Computed values

Calculations on a neutral hafnium-on-molybdenum antisite defect in HfMoSb (space group I4/mmm) (30-atom simulation cell, with respect to the elemental phases) with r2SCAN yield an energy of formation of 0.4 eV. Calculations on Y4N2STe2 (space group C2/m) with PBEsol yield a volume of 23 Å^3/atom. Calculations on Cu2HfS3 (space group P2_1/m) with HSE06 yield a theoretical minimum direct energy gap of 1.559 eV. Calculations on gallium on the indium site in In4AlAs5 (space group I-4) (substituted fraction x = 1/16) with vdW-DF-cx (remark: doubtful: it includes the strain energy of another functional's geometry) yield a substitution energy of -0.2 eV. Calculations on the (11-20) surface of GaAlAsSb (space group R3m) (4.2 Å thick film) with HSE03 yield a theoretical minimum direct energy gap of 2.082 eV. With r²SCAN+rVV10, we obtain for CrRu3 (space group Pmmn) a theoretical bandgap energy of 0.0 eV. With PBEsol, we obtain for NbNi4Ag (space group F-43m) a highest Gamma-point phonon wavenumber of the calculated cell of 409.6 cm-1, a Poisson's ratio (Voigt–Reuss–Hill average) of 0.298, a polycrystalline longitudinal sound velocity of 6.045 km/s, a speed of sound (shear waves, polycrystal) of 3.245 km/s and a Debye temperature from elastic constants of 467.7 K. Experimentally, undoped ZnS (4H, P63mc) has a band gap of 3.85 eV. Calculations on Sn substituting for Zn (site 1 of 2) in 4H-ZnS (space group P63mc) (6.25% Sn) with r2SCAN yield a theoretical maximum gap around the Fermi energy of 1.157 eV and a theoretical HOMO-LUMO energy gap ΔEHL of 1.157 eV. With HSE06, we obtain for the (010) surface of Ca2SnTe3 (space group Immm) (9.5 Å thick film) a theoretical bandgap energy of 1.6 eV. Calculations on MoWTe4 (space group Pmn2_1) with r²SCAN+D3(BJ) yield a formation enthalpy of -0.2 eV/atom. With r2SCAN, we obtain for silver on the tin site in ilmenite CdSnO3 (space group R-3) (12.5% Ag substitution) a M_tot per cell of 1 μ_B and a highest spin magnetic moment among all atomic sites of 0.372 μ_B. Calculations on CaO2 (space group Pa-3) with PBEsol yield a theoretical bandgap energy of 3.4 eV. Experimentally, InS (Pnnm) has a = 4.443, b = 10.642, c = 3.94 Å (diffraction, on the paper's own axes). With PBEsol, we obtain for orthorhombic InS (space group Pnnm) a cell parameter a of 4.365 Å, a unit-cell edge length b of 10.70 Å and a c of 3.949 Å. With PBEsol+SOC, we obtain for the (100) surface of GdTe2 (space group P4/nmm) (8.8 Å thick film) a surface energy of 0.5 J/m^2. With r2SCAN, we obtain for the (110) surface of TaPt4 (space group I4/m) (13.3 Å film) an E_vac − EF of 5.0 eV. With HSE06, we obtain for a film, in (001) orientation, of Ag4SnSe5 (t ≈ 8 Å, outermost Sn atoms replaced with Ti) a D(E) averaged from about 0.2 eV below to about 0.2 eV above EF of 0.374 states/eV per atom.